First-principles data

formula, space group, case, method, remark, calculated band gap [eV], experimental value
K3SrAc2O6, C2/m, -, HSE, -, 0.2, -
Sr2NiOsO6, R-3, -, HSE, -, 0.7, -
zinc-blende gallium(III) antimonide, -, -, MS2, -, 0.4, "band gap 0.75 eV (zincblende, 300 K, direct)"
NaAc2MnO6, P21/c, -, HSE, -, 0.3, -
thorium oxide selenide (ThOSe), P4/nmm, structure relaxed at the r²SCAN level, G0W0 from HSE06, -, 2.2, "band gap 1.65 eV (single crystal, single-crystal optical absorption)"
Ga0.5Fe0.5N, F-43m, random alloy, HSE, -, 2.4, -
Cu2GaAlTe4, I-42m, -, GW (G0W0 from r2SCAN), -, 1.2, "Cu2GaAlTe4 (alloy, I-42d): band gap 1.42 eV (nanostructure)"
Rb3Ba2CeO6, C2/m, -, HSE, -, 0.6, -
Li2FeCl4, Cmmm, -, HSE, -, 3.9, -
KTeF6, R-3m, -, HSE, -, 1.6, -
gamma-cuprous iodide, -, at the r2SCAN+rVV10 geometry, G0W0 from HSE06, -, 3.4, band gap 2.95 eV (298 K)
NaLaTiO4, P4/nmm, -, GW (G0W0 from r2SCAN), -, 4.6, -
YCuW2O8, P-1, -, GW (G0W0 from r2SCAN), -, 2.5, -
RbCuZrS3, Cmcm, structure relaxed at the r²SCAN level, G0W0 from HSE06, -, 1.9, band gap 1.44 eV (diffuse reflectance)
Ba3CoON2, P4/mmm, -, HSE, -, 1.9, -
Cu4P3Se4, P-1, -, GW (G0W0 from r2SCAN), -, 1.6, -
zircon-type dysprosium orthovanadate, -, structure relaxed at the r²SCAN level, G0W0 from HSE06, 4f levels left out, 5.2, "band gap 3.65 eV (powder, diffuse reflectance)"
Ca4V2O9, P-3c1, -, GW (G0W0 from r2SCAN), -, 3.7, -
LuAP (lutetium orthoaluminate), -, -, GW (G0W0 from r2SCAN), -, 8.7, -
RbAg2SbS4, P3221, at the r2SCAN+rVV10 geometry, "G0W0 from r2SCAN, plus r2SCAN's shift by spin-orbit coupling", -, 2.1, -
CsPdF6, R-3m, -, HSE, -, 1.3, -
LaCeH2S2, P-6m2, -, r²SCAN, -, 0.5, -
half-Heusler ScRhTe, -, -, GW (G0W0 from r2SCAN), -, 0.8, -
Tl2PbNp3O12, R-3m, -, HSE, -, 2.1, -
2H-copper indium oxide, -, -, GW (G0W0 from r2SCAN), -, 1.8, -
Ba2ZnTeO6, R-3m, -, GW (G0W0 from r2SCAN), -, 4.5, "band gap 3.52 eV (12-layer polytype, powder, UV-visible absorption)"
Cs8Au3I4, C2/m, -, HSE, -, 0.4, -
Cu2InAlTe4, I-4, -, GW (G0W0 from r2SCAN), -, 1.6, -
Cd2Sn2SbAs3, C2, -, GW (G0W0 from HSE06), -, 0.2, -
TaVO4, I41md, -, GW (G0W0 from r2SCAN), -, 1.2, -
Cu2MgIn2S5, Cm, -, GW (G0W0 from r2SCAN), -, 1.2, -
CuCr3O8, C2/m, -, HSE, -, 0.7, -